* ZrSnO4 (I-4m2), +1.6% biaxial strain in the (001) plane: TM volume 14.4 Å³ per atom
* CsKH₂S₂ (Pm, no. 6): r2SCAN+SOC hole mass (harmonic mean over directions) 1.088 m_e
* lithium hafnium chloride (Li₂HfCl₆) (R-3, no. 148): r2SCAN+D3(BJ) hole mass (harmonic mean over directions) 1.460 m_e
* CeCuGe (P6₃/mmc, no. 194), -1.6% biaxial strain in the (0001) plane: AM05+SOC net magnetic moment 0.29 μB per atom [expt.: unstrained CeCuGe (P63/mmc): saturation moment per atom = 0.4 μB (powder, 4.2 K, magnetization to 35 T extrapolated to zero field)]